We ran HSEsol on LiGaGeSe4 (space group I-4) and found that its magnetic moment is 0.00 μ_B/atom. Experiment gives CuS0.5O2.5 (alloy, C2/m) a saturation moment per atom of 0.0575 μB (along b, 1.5 K, neutron diffraction). We ran hybrid DFT (HSE06) on Cu2O(SO4) (space group Fddd) and found that its magnetic moment is 0.00 μ_B/atom. We ran DFT (r2SCAN) on TiFeAl (space group I4mm) and found that its magnetic moment is 0.00 μ_B/atom. We ran DFT (r2SCAN) on NiBeSi (space group Pnma) and found that its magnetic moment is 0.00 μ_B/atom. We ran DFT (r2SCAN) on Ta2Ni3CuAl2 (space group Pn-3m) and found that its magnetic moment is 0.00 μ_B/atom. We ran hybrid DFT (HSE06) on ScOsO4 (space group I41md) and found that its magnetic moment is 0.00 μ_B/atom. We ran HSE06+D3 on Cu2Se3 (space group P21/m) and found that its magnetic moment is 0.00 μ_B/atom. When LaCoInO5 (space group R3) is calculated with r2SCAN+U (remark: the magnetic order is undecided), the magnetic moment is 0.06 μ_B/atom. When Ti3BiN (space group Pm-3m) is calculated with DFT (r2SCAN), the magnetic moment is 0.66 μ_B/atom. When CrNi8Si2 (space group Immm) is calculated with DFT (r2SCAN), the magnetic moment is 0.00 μ_B/atom. When ZrSiO4 (space group P2/c) is calculated with DFT (r2SCAN), the magnetic moment is 0.00 μ_B/atom. When ErY3Cu4Ge4 (space group Pm) is calculated with r2SCAN+rVV10 (remark: 4f moments left out), the magnetic moment is 0.00 μ_B/atom. We ran r2SCAN+rVV10 on KTlBr4 (space group P212121) and found that its magnetic moment is 0.00 μ_B/atom. When Cu8In6RhSnO16 (space group P1) is calculated with DFT (r2SCAN) (remark: the magnetic order is undecided), the magnetic moment is 0.03 μ_B/atom. We ran r2SCAN+rVV10 on LaCo2As3 (space group P21) (remark: the magnetic order is undecided) and found that its magnetic moment is 0.11 μ_B/atom. We ran DFT (r2SCAN) on Mg3Mn2Al3 (space group P4/mmm) and found that its magnetic moment is 0.00 μ_B/atom.